Calculated properties

r2SCAN run on Ni₂YB₂ (C2/c) finished: bulk resistivity at room temperature = 42.7 uOhm cm
N12 run on AgNi₂Ge (P4/mmm) (remark: doubtful: it relaxed to a cell whose proportions differ from the given one's by over 8%) finished: electronic DOS in a window of about ±0.2 eV centered on the Fermi energy = 0.553 states/eV per atom, ⟨vF⟩ = 3.603 10⁵ m/s
r2SCAN run on In₂AlGa₂As₅ (R3m) finished: enthalpy of formation = -0.44 eV/atom
LDA run on MgScPt (Cmcm), -4.5% biaxial strain in the (001) plane, other dimensions held finished: theoretical energy band gap = 0.00 eV
WC run on Zr4Ga3Si5 (Cm) finished: electronic DOS in a window of about ±0.4 eV centered on the Fermi energy = 0.365 states/eV per atom
N12-SX run on Zn₃MgO₄ (R-3m), at 4 GPa finished: theoretical energy band gap = 3.51 eV; vs measured: Zn3MgO4 (alloy, P63mc): band gap 3.83 eV (film, optical absorption)
r2SCAN+D3(BJ) run on P4Se4Br3Cl (Cm) finished: V/N = 25.4 A^3/atom
r2SCAN run on InAl₃S₆ (Cm) finished: theoretical energy band gap = 2.81 eV
PBEsol run on InAl2P3 (Pmn21) finished: V/N = 22.0 A^3/atom
r2SCAN run on Ga₄In₂NP₄As (P1), -0.5% biaxial strain in the (100) plane finished: V/N = 20.4 A^3/atom
HSE06+D3 run on In₂Se₂BrI (Cm), on the lattice of In2Te2BrI (remark: without LO-TO splitting) finished: highest phonon wavenumber at q = 0 (without LO–TO splitting) = 251 1/cm
HSE06+D3(BJ) run on Hf3S2SeTe3 (R3), -2% biaxial strain in the (0001) plane finished: theoretical energy band gap = 0.00 eV
r2SCAN run on PtPdTi₆ (Pm-3), +0.75% biaxial strain in the (110) plane finished: minimum optical phonon frequency ω_min at the Γ point (imaginary modes negative) = 121.9 1/cm
PBEsol run on ZnMgLa₂N (P4/mmm) finished: compression modulus = 72 GPa
HSE06 run on Ti₂Se (P6₃/mmc), on the lattice of Zr2Se (remark: without LO-TO splitting) finished: highest phonon wavenumber at q = 0 (without LO–TO splitting) = 241 1/cm
HSE06 run on PdRb₂F₃Cl (Amm2) finished: theoretical energy band gap = 3.62 eV
PBEsol run on beta-Sn (I4₁/amd), +0.5% uniaxial strain along [100] finished: theoretical energy band gap = 0.00 eV; vs measured: unstrained Sn (I41/amd): band gap 0 eV (a metal, no gap)
LDA run on InGa2N3 (I-4m2), -1.5% uniaxial strain along [001] finished: theoretical smallest valence-to-conduction band gap at the same k-point = 0.776 eV
PBEsol run on Hf₂SSeTe₂ (Imm2) (remark: without LO-TO splitting) finished: highest phonon wavenumber at q = 0 (without LO–TO splitting) = 256 1/cm
HSE06 run on WZ InP, -0.8% uniaxial strain along [11-20] finished: mean transverse normal strain = 0.212 %
PBEsol run on CoCuGa2 (I-4m2) finished: compression modulus = 159 GPa
PET-OMat-S (machine-learned potential) run on Ga7Sn3 (C2/m) (remark: doubtful: it relaxed to a cell whose proportions differ from the given one's by over 8%) finished: V/N = 22.2 A^3/atom
r2SCAN+D3(BJ) run on GaMg₂PN₄ (Pmn2₁), +0.8% biaxial strain in the (001) plane (remark: without LO-TO splitting) finished: highest phonon wavenumber at q = 0 (without LO–TO splitting) = 942 1/cm
r2SCAN run on InAgTeSe (I2₁2₁2₁) finished: ρ = 5.750 g/cm^3, average nearest-neighbor distance ⟨dNN⟩ = 2.684 Å, lattice constant a = 6.288 Å, lattice constant b = 6.400 Å, lattice parameter c = 12.32 Å, mean nearest-neighbour (NN) distance of tellurium for a coordination number of 4 = 2.790 Å
PET-OMat-S (machine-learned potential) run on MgGeO₃ (R32), on the lattice of MgSiO3 (remark: without LO-TO splitting) finished: highest phonon wavenumber at q = 0 (without LO–TO splitting) = 762 1/cm; vs measured: unstrained MgGeO3 (R-3): highest zone-centre phonon 719 cm⁻¹ (powder, 293 K, Raman spectroscopy)
HSE06 run on TiO₂(B) (C2/m), +1% uniaxial strain along [010], other dimensions held finished: theoretical energy band gap = 4.32 eV; vs measured: TiO2 (TiO2 (B), C2/m): band gap 3.0 eV (n-type)
r2SCAN run on La2InGa (P4/mmm) finished: V/N = 28.9 A^3/atom
PBEsol run on CrGeF6 (R-3) (remark: without LO-TO splitting) finished: highest phonon wavenumber at q = 0 (without LO–TO splitting) = 494 1/cm
PBEsol run on Sn₂CuCo (P-3m1) finished: Debye temperature from elastic constants = 302.5 K
SCAN+rVV10 run on Mg₂SrH₆ (P-31m) finished: V/N = 12.8 A^3/atom
PBEsol run on Ti₂PbCaO₆ (Pmm2) (remark: doubtful) finished: directionally averaged hole effective mass (harmonic mean) = 1.375 m₀
LDA run on ZrHf₄S₉Te (P3m1) (remark: doubtful: it includes the strain energy of another functional's geometry) finished: enthalpy of formation = -1.60 eV/atom